First-principles data

Measurements on Si0.5Ge0.5 (diamond-type random alloy, Fd-3m) find a highest zone-centre phonon of 490 cm⁻¹ (film, 300 K, Raman scattering). According to GFN1-xTB (tight binding), zincblende Si$_{0.5}$Ge$_{0.5}$ in #216 (remark: without LO-TO splitting) has a highest zone-center phonon of 332 cm⁻¹.
According to rMGGAC, ordered AuBr$_{0.5}$I$_{0.5}$ in #113 (at 0.5 GPa) has a computed smallest direct gap of 2.287 eV.
At the DFT-PBEsol level, beta-NaS (+2% biaxial strain in the (0001) plane) shows a strain normal to the (0001) plane of -0.886 %.
Experimentally, unstrained ErH2 (Fm-3m) has an ordered moment of 2.75 μB (powder, for Er, 166Er Mössbauer hyperfine field). According to DFT-PBEsol, fcc ErH₂ (-1% biaxial strain in the (110) plane) has a density of states within about 0.2 eV of the Fermi level of 2.143 states/eV per atom, a mean Fermi velocity of 0.573 10⁵ m/s, a spin polarisation near the Fermi level of -89.30 %, a largest spin moment on one atom of 2.510 μB, an energy relative to the unstrained cell of -4.425 meV/atom and a mean in-plane stress, positive in tension of -1.583 GPa.
At the DFT-PBEsol level, ScRhZnCd$_{3}$ in #160 (remark: doubtful: the gap is so narrow that the bands may be crossed or inverted) shows a computed band gap of 0.1 eV.
At the r2SCAN+SOC level, Ga$_{3}$AlN$_{3}$P in #160 shows a computed band gap of 0.4 eV.
According to DFT-r2SCAN, Cu$_{2}$ZnBr$_{4}$ in #111 has a volume of 25 Å³ per atom.
Measurements on unstrained Ba2LaNbO6 (C2/m) find a volume of 16.10 Å³/atom (diffraction). At the PET-MAD-S 1.6 (machine-learned potential) level, Ba$_{2}$LaNbO$_{6}$ in #12 (-1% uniaxial strain along [100]) shows a volume of 16 Å³ per atom.
At the DFT (LDA) level, Ir$_{2}$CrGaO$_{8}$ in #71 (remark: doubtful: it includes the strain energy of another functional's geometry) shows a formation energy of -1.7 eV per atom.
According to MS1, Ga$_{4}$PAsSb$_{2}$ in #25 has a formation energy of -0.2 eV per atom.
At the DFT-r2SCAN level, Cu$_{2}$CdSnTe$_{4}$ in #121 shows a formation energy of -0.3 eV per atom.
At the DFT-r2SCAN level, KGaC2O6 in R-3 (remark: without LO-TO splitting) shows a highest zone-center phonon of 1422 cm⁻¹.
At the DFT-PBEsol level, AgLaCu in #129 (on the lattice of MgLaCu) shows a resistivity times mean free path, ρλ (along c) of 21.73 10⁻¹⁶ Ω m².
At the DFT-HSE06 level, ScMnGe in #189 shows a magnetic moment of 1.3 μB per atom.
At the PET-OMat-S (machine-learned potential) level, TiTa3Nb2N6 in R32 shows a volume of 11 Å³ per atom.
At the WC level, LaScV$_{2}$O$_{8}$ in #119 (remark: doubtful: it includes the strain energy of another functional's geometry) shows a formation energy of -2.9 eV per atom.
According to DFT-HSE06, Sc$_{2}$ZrIn in #123 (+1% biaxial strain in the (001) plane) has a density of states within about 0.2 eV of the Fermi level of 0.701 states/eV per atom, a mean Fermi velocity of 3.971 10⁵ m/s, an energy relative to the unstrained cell of 1.097 meV/atom and a mean in-plane stress, positive in tension of 0.692 GPa.
At the PET-OMat-S (machine-learned potential) level, Hf$_{2}$RhNiCu$_{2}$Al$_{2}$ in #115 shows an elastic constant C44 of 47.28 GPa, a Poisson's ratio (Hill average) of 0.396, a longitudinal speed of sound in a polycrystal of 4.479 km/s, a transverse speed of sound in a polycrystal of 1.862 km/s and an elastic Debye temperature of 254.9 K.
According to DFT-HSE06, CuSbN$_{2}$ in #122 has a volume of 13 Å³ per atom.
At the DFT-r2SCAN level, La$_{2}$SSeH$_{2}$ in #164 shows a lowest optical phonon at the zone centre (negative if imaginary) of 93.88 cm⁻¹, a mean electronic relative permittivity of 6.963, a long-wavelength refractive index (mean over directions) of 2.639 and a birefringence (extraordinary less ordinary index) of -0.052.
At the DFT-PBEsol level, ScGaZnO4 in R3m (on the lattice of InGaZnO4) shows a static dielectric constant of 18.
At the DFT-PBEsol level, ordered Cd$_{0.75}$Zn$_{0.25}$Se in #121 shows a volume of 27 Å³ per atom.
At the Stillinger-Weber (force field) level, CdHg$_{2}$ZnS$_{4}$ in #8 (-1.5% uniaxial strain along [100]) (remark: without LO-TO splitting) shows a highest zone-center phonon of 430 cm⁻¹.
According to PET-OMAD-S (machine-learned potential), NbCuNi$_{6}$ in #65 (-3% biaxial strain in the (001) plane) has an energy relative to the unstrained cell of 23.21 meV/atom and a mean in-plane stress, positive in tension of -10.93 GPa.
At the HSE12 level, TiPtS2Se2 in P-3m1 (on the lattice of HfPtS2Se2) shows a computed smallest direct gap of 0.802 eV.
When SnS2 (P-3m1) is measured, the thermal conductivity is 3.45 W/(m K) (nanostructure, 16 nm, in the basal plane, 295 K, microfabricated thermoelectric measurement platform). According to PET-OMAD-S+D3(BJ) (machine-learned potential), 1T-SnS$_{2}$ (+0.8% uniaxial strain along [11-20]) has a lowest optical phonon at the zone centre (negative if imaginary) of 207.8 cm⁻¹, a mean lattice thermal conductivity at 300 K of 9.859 W/(m K), a lattice thermal conductivity across the c axis at 300 K of 13.40 W/(m K), a lattice thermal conductivity along the c axis at 300 K of 2.770 W/(m K) and a mean lattice thermal conductivity at 300 K with a single isotope of each element of 10.13 W/(m K).
According to r2SCAN+rVV10, CaBi2O6 in P-31m has a hole mass (harmonic mean over directions) of 3.605 m_e.
At the SG4 level, Pd$_{2}$P in #225 shows an elastic Debye temperature of 296.6 K.
According to DFT-r2SCAN, ordered Al$_{0.5}$Ga$_{0.5}$N in #115 (4 + 4 superlattice) has a mean lattice thermal conductivity at 300 K of 104.0 W/(m K), a lattice thermal conductivity across the c axis at 300 K of 126.6 W/(m K), a lattice thermal conductivity along the c axis at 300 K of 58.84 W/(m K) and a mean lattice thermal conductivity at 300 K with a single isotope of each element of 114.1 W/(m K).
According to DFT (LDA), ordered InSe$_{0.5}$S$_{0.5}$ in #160 has a hole mass (harmonic mean over directions) of 0.173 m_e.
At the DFT (LDA) level, Zr2Ge in I4/mcm shows a bulk modulus of 135 GPa.
According to r2SCAN+rVV10, IrNi in Pmmn (on the lattice of IrRh) has a density of states within about 0.2 eV of the Fermi level of 1.420 states/eV per atom, a mean Fermi velocity of 2.525 10⁵ m/s, a Drude plasma energy (mean over directions) of 4.988 eV and a resistivity times mean free path, ρλ (mean over directions) of 7.002 10⁻¹⁶ Ω m².